First-principles data

compound & symmetry & system & observed & functional & remark & result \\
\hline
CsAgP$_2$ & Pcca, no. 54 & - & - & r2SCAN+rVV10 & - & heat of formation -0.3 eV/atom \\
SrCaGe & Pnma, no. 62 & - & - & r2SCAN+rVV10 & - & heat of formation -0.7 eV/atom \\
InS (indium(II) sulfide) & Pnnm, no. 58 & - & - & r²SCAN & - & optical permittivity ε$_{opt}$ 7.85; lowest zone-center optical phonon frequency 41 1/cm; highest Γ-point phonon frequency including LO–TO splitting 338 1/cm \\
ThCo$_2$Ir$_3$ & P6/mmm, no. 191 & - & - & r²SCAN & - & transport spin polarisation P$_t$ 0.0 %; min. plasma freq. over all directions 2.93 eV; ω$_p$ (maximum over directions) 3.16 eV; resistivity scaling figure of merit ρ$_0$ × λ 15.1 10⁻¹⁶ Ω m²; product of bulk resistivity and mean free path along the most favourable axis 14.3 10⁻¹⁶ Ω m²; product of bulk resistivity and mean free path along the least favourable axis 15.6 10⁻¹⁶ Ω m² \\
2H-tungsten(IV) sulfide & - & - & volume = 17.68 Å³/atom (diffraction) & r2SCAN+D4 & - & cell volume per atom 18 Å³/atom \\
LiAl2 & P4/nmm & - & - & PBEsol & - & calculated density 1.89 g cm⁻³; DOS at E$_F$ 0.32 per eV per atom \\
Cs$_2$Au$_2$BrCl$_5$ & I4mm, no. 107 & - & - & r2SCAN+rVV10 & - & calculated band gap 0.6 eV \\
ordered As$_2$Te$_{1.5}$S$_{1.5}$ & P2$_1$, no. 4 & - & - & an optimally tuned hybrid (PBE-based) & - & SR exact-exchange weight from optimal tuning 24.9 %; spatial spread of the Wannier orbital on which the hybrid functional is tuned 3.75 Å² \\
(NO2)BrF6 & Cm & - & - & PBE+D3 & - & heat of formation -0.8 eV/atom \\
SrAgBi$_2$O$_6$ & Cmmm, no. 65 & - & - & r2SCAN, from the optical spectrum & - & conduction-electron plasma energy 2.32 eV \\
SrCdSn2O6 & R3 & - & - & r²SCAN & - & hole effective mass in the heaviest direction 6.15 m0; splitting between the top two valence bands at the VBM 0.16 eV; minimum interband spacing to the next-higher band over near-edge electron states 3.03 eV; minimum splitting between the top two valence bands near the VBM 0.00 eV; energy separation between the CBM and the opposite-spin conduction band edge 0.00 eV; splitting between the spin-up and spin-down valence band maxima 0.00 eV \\
Rb$_3$AgPdO$_4$ & Cmcm, no. 63 & - & - & r²SCAN & - & calculated band gap 0.8 eV \\
LaRuSi & P4/nmm & - & - & r²SCAN & - & Fermi velocity 3.75 10⁵ m/s \\
NaSrHg$_2$ & Fm$\bar{3}$m, no. 225 & wavelength: 800, thickness: 10 & - & PBEsol, for the best-conducting or the mean polarisation & above a zero of ε1 at 2.72 eV that is too damped to count & ħω_p of the lowest plasmon (most conductive polarisation or polarisation average) 6.36 eV \\
Na$_2$HfSe$_3$ & P$\bar{3}$1m, no. 162 & gap: G0W0 & - & G0W0 from r2SCAN & - & calculated smallest direct gap from G₀W₀, neglecting the electron–hole interaction 3.19 eV \\
PtSbSe & R3, no. 146 & - & - & r²SCAN & - & calculated density 10.08 g cm⁻³; energy relative to competing phases 31 meV/atom; atomization energy per atom 4.05 eV/atom; DOS at E$_F$ 0.52 per eV per atom \\